{"compound": "AlB", "space_group": "R3m", "method": "linear response in r2SCAN", "EPC constant λ": 0.50}
{"compound": "Ti3ON", "space_group": "R3c", "method": "linear response in r2SCAN", "EPC constant λ": 0.67}
{"compound": "Zr3Ta2C5", "space_group": "R-3m", "method": "linear response in r2SCAN", "EPC constant λ": 0.56}
{"compound": "PmCu3", "space_group": "P63/mmc", "method": "linear response in r2SCAN", "EPC constant λ": 0.64}
{"compound": "Hf5BN4", "space_group": "I4/m", "method": "linear response in r2SCAN", "EPC constant λ": 0.51}
{"compound": "Zr2Mo2C3", "space_group": "C2/m", "method": "linear response in r2SCAN", "EPC constant λ": 0.50}
{"compound": "Li5Sn", "space_group": "P6/mmm", "method": "linear response in r2SCAN", "EPC constant λ": 0.52}
{"compound": "Y2AlS", "space_group": "Cmcm", "method": "linear response in PBEsol", "EPC constant λ": 0.42}
{"compound": "NbCuSi", "space_group": "P4/nmm", "method": "linear response in PBEsol", "EPC constant λ": 0.13}
{"compound": "Nd2MgGe2", "space_group": "P4/mbm", "method": "linear response in r2SCAN", "EPC constant λ": 0.27}
{"compound": "SrCaZn3", "space_group": "Cmcm", "method": "linear response in r2SCAN", "EPC constant λ": 0.51}
{"compound": "Ti4CN", "space_group": "P21/c", "method": "linear response in r2SCAN", "EPC constant λ": 0.35}
{"compound": "Ni5Al2Ge", "space_group": "Cmmm", "system": "spin-orbit: if heavy", "method": "linear response in r2SCAN", "EPC constant λ": 0.26}
{"compound": "Y4P3", "space_group": "R-3m", "method": "linear response in r2SCAN", "EPC constant λ": 0.15}
{"compound": "TiIrGe", "space_group": "Pnma", "method": "linear response in PBEsol", "EPC constant λ": 0.80, "measured": "electron–phonon coupling constant 0.48 (polycrystal, by McMillan's formula, McMillan formula from Tc and Debye temperature)"}
{"compound": "Ti4CN3", "space_group": "Pm-3m", "method": "linear response in r2SCAN", "EPC constant λ": 0.58}
{"compound": "Sc2ZrN3", "space_group": "Immm", "method": "linear response in PBEsol", "EPC constant λ": 0.33}
{"compound": "Heusler ScCu2Ga", "method": "linear response in r2SCAN", "EPC constant λ": 0.36}
{"compound": "LaRh3P", "space_group": "P4mm", "system": "spin-orbit: if heavy", "method": "linear response in r2SCAN", "EPC constant λ": 0.43}
{"compound": "Lu2NS", "space_group": "P63/mmc", "method": "linear response in PBEsol", "EPC constant λ": 0.35}
{"compound": "YB4", "space_group": "P4/mbm", "method": "linear response in r2SCAN", "EPC constant λ": 0.23}
{"compound": "Ti3NbC4", "space_group": "Cmmm", "method": "linear response in r2SCAN", "EPC constant λ": 0.41}
{"compound": "La2PdCu3", "space_group": "Fmmm", "method": "linear response in r2SCAN", "EPC constant λ": 0.60}
{"compound": "Nb3S2", "space_group": "I4/mmm", "method": "linear response in r2SCAN", "EPC constant λ": 0.51}